Simulation summary

## monoclinic lanthanum stannate (P21/c)
r2SCAN meta-GGA results
density: 6.26 g/cm^3
formation energy with respect to competing phases: 196 meV atom⁻¹
E_coh per atom: 5.73 eV atom⁻¹

## YThIr2 (Amm2)
r2SCAN meta-GGA results
bulk modulus: 132 GPa

## W2Al (P42/mnm), (110) surface
r2SCAN meta-GGA results
γ_surf: 2.7 J/m²

## cubic dicopper oxide (Pn-3m), neutral vacancy on the O sublattice, O-rich
r2SCAN meta-GGA results
defect formation energy: 2.4 eV

## orthorhombic Rh2Si (Pnma)
r2SCAN meta-GGA results
bulk modulus: 242 GPa

## monoclinic Sr2Co2O5 (Cc)
r2SCAN meta-GGA results
density: 5.17 g/cm^3
formation energy with respect to competing phases: 33 meV atom⁻¹
E_coh per atom: 5.13 eV atom⁻¹

## monoclinic Sc4V23PtGe24 (C2), (11-1) slab
r2SCAN meta-GGA results
γ_surf: 1.7 J/m²

## anorpiment (diarsenic trisulfide) (P-1)
G0W0 with spin-orbit coupling results
calculated bandgap energy: 3.0 eV
measured: As2S3 (amorphous): optical gap = 2.34 eV (optical absorption)

## orthorhombic In4As3P (Pmm2)
hybrid HSE06, quasi-harmonic to first order results
average linear thermal expansion coefficient at 300 K (HSE06): 5.3 ×10⁻⁶ K⁻¹
HSE06 average coefficient of linear thermal expansion between 300 and 1000 K: 5.7 ×10⁻⁶ K⁻¹
HSE06 Grüneisen parameter γ at 300 K: 0.68
(∂P/∂T)_V at 300 K (HSE06): 0.95 MPa/K

## orthorhombic Ta2Ge (Pnma)
r²SCAN, Reuss's bound at 300 K results
r2SCAN-calculated K_Reuss at 300 K: 203.4 GPa

## orthorhombic Sr2WO5 (Pnma)
HSE06 hybrid DFT results
net spin moment: 0.0 μB/atom

## corundum (aluminium oxide), Co substituting for Al
the study of a defect (r²SCAN, along one configuration coordinate) results
full width at half maximum of the defect emission at 300 K: 0.68 eV
HR factor of the defect: 9.9

## SiO2 (I-42d)
HSE06 hybrid DFT results
calculated bandgap energy: 7.7 eV
measured: SiO2 (amorphous, fused silica): band gap = 9.0 eV (298 K)

## orthorhombic La4Sb3O4 (Amm2)
r²SCAN+rVV10 results
average volume per atom: 23 Å³ per atom

## triclinic Sr24NbW7O48 (P-1)
r²SCANh results
formation energy per atom: -3.0 eV atom⁻¹

## rhombohedral Na2Cd3Cl8 (R-3m)
HSE06 hybrid DFT results
calculated Eg^dir: 5.09 eV

## SrAu2SiSe4 (I222)
HSE06 hybrid DFT results
calculated bandgap energy: 1.4 eV

## monoclinic CsAgPSe3 (P21/c)
r²SCAN+rVV10 results
G: 8 GPa
Young's modulus: 21 GPa

## orthorhombic LaAu (Cmcm)
r²SCAN+rVV10 results
density: 10.24 g/cm^3
formation energy with respect to competing phases: -73 meV atom⁻¹
E_coh per atom: 4.89 eV atom⁻¹
N(EF): 0.61 per eV per atom

## beta-zinc diphosphate
r2SCAN meta-GGA results
average volume per atom: 11 Å³ per atom
measured: Zn2P2O7 (C2/c): volume = 10.96 Å³/atom (diffraction)

## monoclinic WGeAs (C2/m)
r2SCAN meta-GGA results
degree of elongation of the equilibrium particle shape: 1.01
flatness of the equilibrium crystal habit: 1.16
Wulff area ratio A_{hkl}/A_total for the dominant form: 18 %
weighted surface energy of the Wulff shape: 1.55 J/m²
formation energy E_f of 5 nm NPs: 0.202 eV atom⁻¹
equilibrium morphology sphericity: 0.94

## orthorhombic ScCo2Ga3 (Cmcm)
r2SCAN meta-GGA results
bulk modulus: 115 GPa

## monoclinic Rb2Zr3Te6 (C2/m)
r²SCAN+rVV10 results
G: 18 GPa
Young's modulus: 46 GPa

## tetragonal copper indium ditelluride (I-42d), (110) slab, slab: large
r2SCAN meta-GGA results
r2SCAN Ead(OOH): 3.94 eV

## La31Ti (Pm-3m)
r2SCAN meta-GGA results
bulk modulus: 20 GPa

## cubic CdRh2O4 (Fd-3m), He at an interstitial site
r2SCAN meta-GGA results
change in total magnetization of the cell upon insertion of one He atom: 0.00 Bohr magnetons

## triclinic Ba4BiAu7F32 (P1)
r2SCAN meta-GGA results
bulk modulus: 23 GPa

## triclinic Ba3Sb2O6 (P-1)
r2SCAN meta-GGA results
net spin moment: 0.0 μB/atom

## ScTi9N9 (P-1)
DFT (PBEsol) results
net spin moment: 0.0 μB/atom

## tetragonal Cu16MgZn7Ge8S32 (P-42m)
r²SCANh results
average volume per atom: 19 Å³ per atom

## tetragonal Ga4SnSb2Se (I-42m)
r²SCAN+rVV10 results
splitting between the lowest and next conduction bands at the conduction band minimum: 0.96 eV
minimum splitting between the top two valence bands near the VBM: 0.03 eV
effective hole mass mh* along the direction of smallest mass: 0.24 m_e
mh* along the heaviest direction: 0.40 m_e
magnitude of the exchange splitting of the valence band edge: 0.00 eV
energy separation to the next band at the valence band maximum: 0.12 eV

## monoclinic SiPN3 (P21)
HSE06 hybrid DFT results
calculated Eg^dir: 5.95 eV